Calculated properties

| formula | space group | method | G [GPa] | modulus of elasticity in tension [GPa] | Poisson's ratio (μ) | mass density [g/cm3] | modulus of hydrostatic compression [GPa] | universal anisotropy | lab value |
|---|---|---|---|---|---|---|---|---|---|
| BaCr2O4 | #59 | r2SCAN+U | 50.9 | 135 | 0.33 | 5.37 | 128 | 3.1 | BaCr2O4 (orthorhombic): density = 4.9 g/cm³ |
| LaRhAgGa2 | P4/nmm | r2SCAN | 32.7 | 88.1 | 0.35 | 8.11 | 95.0 | 0.23 | - |
| Y2Pd3AuSi4 | #115 | r2SCAN | 57.8 | 152 | 0.32 | 7.75 | 137 | 0.26 | - |
| hexagonal ReB2 | #194 | r2SCAN | 291 | 686 | 0.18 | 12.7 | 348 | 0.22 | shear modulus = 273 GPa (hexagonal ReB2 type, 295 K, resonant ultrasound spectroscopy), Young's modulus = 712 GPa, Poisson's ratio = 0.21 (hexagonal ReB2 type, 295 K, resonant ultrasound spectroscopy), density = 12.7 g/cm³, bulk modulus = 360 GPa (hexagonal ReB2, synchrotron powder XRD in diamond anvil cell) |
| Zr4Ir3Pd | #6 | r2SCAN | 43.7 | 121 | 0.38 | 11.7 | 158 | 1.6 | - |
| K3SrCe2S6 | #12 | r2SCAN+rVV10 | 25.2 | 62.9 | 0.25 | 3.38 | 41.2 | 0.51 | - |
| CuAl3 | Pnma | r2SCAN | 48.5 | 126 | 0.30 | 3.96 | 102 | 0.17 | - |
| LaAg5Al2 | Immm | r2SCAN | 23.6 | 64.6 | 0.37 | 7.54 | 81.4 | 2.0 | - |
| TiNiRhCu | #47 | r2SCAN | 97.0 | 252 | 0.30 | 9.00 | 208 | 0.60 | - |
| VF4 | #65 | r2SCAN+U+rVV10 | 14.7 | 37.6 | 0.28 | 3.43 | 18.7 | 11 | VF4 (hexagonal): density = 3150 kg/m³ |
| CaAuZn2Ga | #44 | r2SCAN | 20.8 | 57.0 | 0.37 | 7.49 | 71.3 | 0.48 | - |
| eskolaite (Cr2O3) | - | r2SCAN+U | 120 | 308 | 0.28 | 5.20 | 233 | 0.34 | shear modulus = 123.2 GPa (α-Al2O3 type (trigonal), single crystal, 293 K, Hill average, ultrasonic pulse), Young's modulus = 283 GPa (bulk oxide), Poisson's ratio = 0.266 (isotropic average of measured elastic constants), density = 5.22 g/cm³ (hexagonal, 298 K), bulk modulus = 231 GPa (powder, X-ray diffraction under hydrostatic compression) |
| V2Te9 | C2/c | r2SCAN+rVV10 | 9.3 | 23.6 | 0.28 | 5.97 | 16.4 | 2.5 | - |
| Hf3ZrBi2As2 | P3m1 | r2SCAN | 59.7 | 152 | 0.27 | 11 | 111 | 1.0 | - |
| PdBr2 | C2/c | r2SCAN+rVV10 | 7.1 | 18.6 | 0.31 | 5.50 | 15.5 | 2.3 | PdBr2 (monoclinic P2_1/c, P21/c): density = 5.35 g/cm³ (pyknometry) |
| Sc8PtAg2 | #12 | r2SCAN | 36.5 | 94.6 | 0.30 | 5.35 | 76.6 | 0.48 | - |
| Bi2NiAlO6 | #146 | r2SCAN+U | 69.1 | 176 | 0.28 | 8.47 | 126 | 0.21 | - |
| ZrFe4Cu | #216 | r2SCAN | 74.9 | 192 | 0.28 | 7.70 | 146 | 0.36 | - |
| Rh2IrSn4 | #12 | r2SCAN | 32.6 | 88.1 | 0.35 | 9.84 | 93.0 | 4.5 | - |
| Mg4Au5Al | #123 | r2SCAN | 33.0 | 89.2 | 0.35 | 10.7 | 99.4 | 2.2 | - |
| Ni4SnAs3 | #44 | r2SCAN | 56.4 | 150 | 0.33 | 8.16 | 143 | 0.30 | - |
| Pd8Cu2Sn | C2/m | r2SCAN | 49.7 | 136 | 0.37 | 11.2 | 174 | 1.5 | - |
| Ba2Ca2BiSbO | I4mm | r2SCAN+rVV10 | 28.5 | 70.3 | 0.23 | 5.46 | 43.5 | 0.72 | - |
| FeGe4P4 | #1 | r2SCAN | 85.5 | 201 | 0.18 | 5.01 | 103 | 0.34 | - |